crystal	space group	system	functional	remark	result	measured
ScGaO₃ (scandium gallium oxide)	R32	constrained to the ScAlO₃ lattice	PBE	-	softest optical mode frequency at q = 0 (negative if unstable) 183.5 cm^-1	-
Fe₃SnGe (iron tin germanide)	R3m	-2.25% (0001) biaxial strain	optB86b-vdW	-	electronic density of states near the Fermi level (within about 0.2 eV) 0.679 states/eV per atom; spin polarization near the Fermi level -0.20 %; highest spin magnetic moment among all atomic sites 2.003 μB	-
intermetallic TiNbAl₂	P4/mmm	-	PET-OMat-S (machine-learned potential)	without LO-TO splitting	highest phonon wavenumber at q = 0 (without LO–TO splitting) 299 cm^-1	-
TaC	F-43m	-	PET-MAD-S 1.6 (machine-learned potential)	-	mean atomic volume 14 Å^3/atom	TaC (Fm-3m): volume 11.04 Å³/atom (diffraction)
Li3Ni2Ge3	Pn-3m	-	PBE	-	a-axis length 5.907 Å	-
CGe₄Si₃	P3m1	-	r2SCAN	-	electronic density of states near the Fermi level (within about 0.2 eV) 0.078 states/eV per atom	-
S₄SeSn₄Te₃	-	nanosheet, biaxial in-plane strain ε = +2%	PBEsol	-	nearest-neighbor distance averaged over all atoms 2.709 Å; vertical distance between the top and bottom atoms 3.238 Å; shortest Se–neighbor distance in the first coordination shell 2.706 Å; first-shell Se bond distance (max.) 2.706 Å	-
GaCrP (gallium chromium phosphide)	P6̄2m	+0.8% uniaxial strain parallel to [11̄00]	PBEsol	-	mean ε_trans -0.398 %	-
fluorite zirconium dioxide	-	pressure: 9 GPa	PBEsol	-	a-axis length 5.012 Å; crystallographic density Dx 6.502 g/cc; nearest-neighbor distance averaged over all atoms 2.170 Å; shortest Zr–neighbor distance in the first coordination shell 2.170 Å; first-shell Zr bond distance (max.) 2.170 Å; volumetric change -3.245 %	ZrO2 (cubic, Fm-3m) at ambient pressure: density 6.09 g/cm³ (theoretical (fully dense)); ZrO2 (fluorite, Fm-3m) at ambient pressure: a = 5.08 Å
Ge₇SeTe₆	R3	-	HSE06@PBE	-	calculated min. direct gap 1.098 eV	-
W3Zr4MoSi8	Pm	-	LDA	-	formation enthalpy -0.5 eV atom⁻¹	-
intermetallic MnCoPdNi	Pmmm	-3% (100) biaxial strain	PBEsol	-	magnetic moment 1.3 Bohr magnetons per atom	-
cubic cesium lead triiodide	-	-	PBEsol	-	incompressibility 17 GPa	CsPbI3 (Pnma): bulk modulus 14 GPa (powder, synchrotron XRD in a diamond anvil cell)
AlNbO₄ (aluminium niobate)	P4̄m2	constrained to the ScNbO₄ lattice	r2SCAN	-	direction-averaged hole mass mh (harmonic mean) 1.009 mₑ	-
cotunnite-type calcium fluoride	-	-	vdW-DF	-	mean atomic volume 13 Å^3/atom	CaF2 (Fm-3m): volume 13.59 Å³/atom (diffraction)
ordered Ga₀.₇₅Al₀.₂₅N	P3m1	uniaxially strained by +1.6% along [0001], zero transverse strain	PBEsol+D3	-	average electron effective mass 0.19 mₑ	-
Pd₅PtGe₃ (palladium platinum germanide)	Amm2	-1.5% (001) biaxial strain	PBEsol	-	first-shell Ge bond distance (max.) 2.769 Å; (001) out-of-plane strain 2.155 %	-
ordered Ge₀.₂₅Si₀.₇₅O₂	Cmmm	-0.8% (001) biaxial strain	PBEsol	-	a-axis length 5.938 Å; unit cell dimension b 5.985 Å; lattice parameter c 5.499 Å; crystallographic density Dx 4.841 g/cc; nearest-neighbor distance averaged over all atoms 1.784 Å; shortest Si–neighbor distance in the first coordination shell 1.766 Å	-
RuCo₃PtSi₁₀ (ruthenium cobalt platinum silicide)	Imm2	-	MACE-MPA-0 (machine-learned potential)	-	softest optical mode frequency at q = 0 (negative if unstable) 50.50 cm^-1	-
ordered Ga₀.₅Al₀.₅N	R3m	+3% (112̄0) biaxial strain	GW (G0W0@PBEsol)	-	calculated min. direct gap 3.447 eV	-
ordered Ge₁.₅Si₁.₅N₄	Pm	shear strain of +4.5% between the [100] and [010] directions	PBE	-	average electron effective mass 0.40 mₑ	-
Al2PAs	P3m1	-	r2SCAN	-	static dielectric constant κ 10	-
Cu₂V₄O₁₁ (copper vanadium oxide)	C2/m	-	SevenNet-0+D3(BJ) (machine-learned potential)	without LO-TO splitting	highest phonon wavenumber at q = 0 (without LO–TO splitting) 952 cm^-1	-
Al₅BN₆	P3m1	-	GW (G0W0@PBE)	-	calculated band-gap energy 5.7 eV	-
SeTeTi	P6̄m2	constrained to the MoSeTe lattice	rev-vdW-DF2	-	nearest-neighbor distance averaged over all atoms 2.658 Å; avg. NN distance at the Ti site (6 neighbors) 2.658 Å	-
Zn2SSe	P4/mmm	-	PET-OMAD-S (machine-learned potential)	-	incompressibility 86 GPa	-
HfTaSi₂ (hafnium tantalum silicide)	P4/mmm	-	PBEsol	without LO-TO splitting	highest phonon wavenumber at q = 0 (without LO–TO splitting) 394 cm^-1	-
rock-salt hafnium monocarbide	-	uniaxially strained by +1.5% along [001], zero transverse strain	AM05	-	electronic density of states near the Fermi level (within about 0.2 eV) 0.145 states/eV per atom; strain-induced change in total energy 4.500 meV per atom; uniaxial stress (tension positive) 7.566 GPa	-
NiV2O6	-	sheet, +1.5% biaxial strain in its plane	PBEsol+U	doubtful	direction-averaged hole mass mh (harmonic mean) 2.532 mₑ	-
ZrS₂ (zirconium(IV) sulfide)	Fm3̄m	-	PBEsol	-	a-axis length 6.189 Å; crystallographic density Dx 4.353 g/cc; nearest-neighbor distance averaged over all atoms 2.680 Å; minimum Zr–neighbor distance d_min 2.680 Å	ZrS2 (phase not stated): density 3.87 g/cm³ (hexagonal)
Cs2PtC2	P-3m1	-0.75% biaxial strain in the (10-10) plane	PBE	-	mean atomic volume 30 Å^3/atom	unstrained Cs2PtC2 (P-3m1): volume 28.71 Å³/atom (diffraction)
ZnCu₃S₄ (zinc copper sulfide)	P4mm	-	rev-vdW-DF2	-	electronic density of states near the Fermi level (within about 0.2 eV) 0.369 states/eV per atom	-